Computed values

Compound & Space group & Method & Volume per atom [Å³/atom] & measured \\
\hline
ε-Ti2N & P42/mnm & PBEsol & 12 & volume = 12.37 Å³/atom (diffraction) \\
β-Zr & Im-3m & MACE-MPA-0 (machine-learned potential) & 23 & volume = 23.72 Å³/atom (diffraction) \\
Li₄O₃S & P3m1 & MACE-MPA-0 (machine-learned potential) & 10 & - \\
LaLuN₂ & P4/mmm & optB88-vdW & 16 & - \\
ferroelectric LiO₃Ta & R3c & PET-OMAD-S (machine-learned potential) & 10 & volume = 10.56 Å³/atom (diffraction) \\
Cu2TlSe2 & I4/mmm & PBEsol & 20 & - \\
2H-CSi & - & GFN1-xTB (tight binding) & 11 & volume = 10.34 Å³/atom (diffraction) \\
ordered AlAs₀.₅Sb₀.₅ & P3m1 & PBEsol & 26 & - \\
LiNbO3-type MgO₃Si & - & rigid-ion Morse (force field) & 9 & MgO3Si (Pbca): volume = 10.42 Å³/atom (diffraction) \\
β-CW & - & PBEsol & 10 & CW (P-6m2): volume = 10.32 Å³/atom (diffraction) \\
ordered Sc₀.₅In₀.₅N & C2/m & PET-MAD-S 1.6 (machine-learned potential) & 12 & - \\
Hf12CoAgBi4 & P-62m & MACE-MPA-0 (machine-learned potential) & 22 & - \\
O₆Si₂Sn & C222 & PBEsol & 16 & - \\
IrPtO4 & Pmmm & MACE-MPA-0 (machine-learned potential) & 11 & - \\
Li4PCl & R-3m & PBEsol & 18 & - \\
CuMgO₄Zn₂ & Pm & SevenNet-0 (machine-learned potential) & 12 & - \\
AgGeLi₂ & R-3m & PBE & 16 & volume = 15.20 Å³/atom (150 K, diffraction) \\
Cd₃S₂Se₂Zn & Fmm2 & Stillinger-Weber (force field) & 25 & - \\
SSeSn & P2₁/m & r2SCAN+D3(BJ) & 25 & - \\
ordered Zn₀.₅Cd₀.₅As₂ & F222 & r²SCAN & 23 & - \\
CdMgO₄Zn₂ & Pm & SevenNet-0 (machine-learned potential) & 13 & - \\
AlGa₂InP₄ & Cm & PBE & 22 & - \\
IrO2 & P42/mnm & MACE-MPA-0 (machine-learned potential) & 11 & volume = 10.68 Å³/atom (diffraction) \\
HgS₃Zr & R-3c & SCAN & 23 & - \\